Calculated properties

Within HSE, GaSbS [Pbam, #55] is found to have a computed band gap of 1.67 eV.
Within HSE, SnSi₂O₆ [C2/c, #15] is found to have a computed band gap of 5.26 eV.
Hg8Mo3O13 [P2/c] was studied in HSE, where its computed band gap equals 2.10 eV.
Li₂BeGeS₄ [Pc, #7] was studied in HSE, where its computed band gap equals 3.84 eV.
Within HSE, Mg₂SnS₄ [P2/m, #10] is found to have a computed band gap of 1.29 eV. In experiments on Mg2SnS4 (orthorhombic, Pnma), the band gap is 2.05 eV (approximate).
Within HSE, CsDySb₂Te₅ [Pnma, #62] (remark: 4f levels left out) is found to have a computed band gap of 1.30 eV.
Within DD-r2SCANH with spin-orbit coupling, Fr₄SF₂ [Cmmm, #65] is found to have a computed band gap of 3.47 eV.
CsIrTaO₆ [Imma, #74] was studied in r²SCAN, where its computed band gap equals 0.38 eV.
Within r²SCAN, Sr₂Se₇O₁₆ [P1, #1] is found to have a computed band gap of 3.70 eV.
KTlSe [Pmn21] was studied in DD-r2SCANH with spin-orbit coupling, where its computed band gap equals 1.82 eV.
Cs₅CuNi₂Al₂O₁₀ [P1, #1] was studied in HSE, where its computed band gap equals 3.09 eV.
BaNbO₂N [P3₁, #144] (start: r²SCAN) was studied in GW (G0W0 from r2SCAN), where its computed band gap equals 3.10 eV. Experiment gives BaNbO2N (alloy, Pm-3m) a band gap of 1.8 eV (optical absorption edge).
Bi₈Se [P3̄m1, #164] was studied in r2SCAN+rVV10, where its computed band gap equals 0.00 eV.
Sr₂GeI₂ [P2₁/m, #11] was studied in r2SCAN+rVV10, where its computed band gap equals 0.33 eV.
GaAl4N5 [R3m] was studied in HSE, where its computed band gap equals 4.12 eV.
Cu₂CmBS₄ [P3₁21, #152] was studied in r²SCAN, where its computed band gap equals 1.35 eV.
TbNi4Au [F-43m] was studied in r²SCAN (remark: 4f levels left out), where its computed band gap equals 0.00 eV.
Within HSE, K₂CuVSe₂S₂ [C2/c, #15] is found to have a computed band gap of 2.02 eV.
Within HSE, CuPtO₂ [Pmna, #53] is found to have a computed band gap of 2.51 eV.
MnGe₂O₆ [Pnnm, #58] was studied in HSE, where its computed band gap equals 2.91 eV.
GeNb9O9Cl20F [P1] was studied in G0W0 with spin-orbit coupling, where its computed band gap equals 1.89 eV.
PdSnSe₄ [P2/c, #13] was studied in HSE06+D3, where its computed band gap equals 0.22 eV.
Within r2SCANh, Ba₂Ti₂NF₉ [P2, #3] is found to have a computed band gap of 4.48 eV.
Within HSE, Ba₂PN₃ [Cmce, #64] is found to have a computed band gap of 2.49 eV.
Within r2SCAN+rVV10, K₅InSe₄ [Pbca, #61] is found to have a computed band gap of 2.26 eV.
Na2InIrS4 [P2/m] was studied in r²SCAN, where its computed band gap equals 1.32 eV.
Ni₅CuZn₃ [I4mm, #107] was studied in r²SCAN, where its computed band gap equals 0.00 eV.
Within r²SCAN, TiFeRhAl [P4/nmm] is found to have a computed band gap of 0.00 eV.
Within HSE, CuSi₄O₈N₂Cl [P2₁/m, #11] is found to have a computed band gap of 3.25 eV.
InAlS₃ [P6₁, #169] was studied in r²SCAN, where its computed band gap equals 2.90 eV.
Within r2SCANh, BaTaNbO₆ [P1̄, #2] is found to have a computed band gap of 5.13 eV.
Within DD-RSH-CAM with spin-orbit coupling, claudetite (As2O3) [P21/c] is found to have a computed band gap of 6.26 eV. As measured, As2O3 (P21/c) has a band gap of 4.0 eV (monoclinic).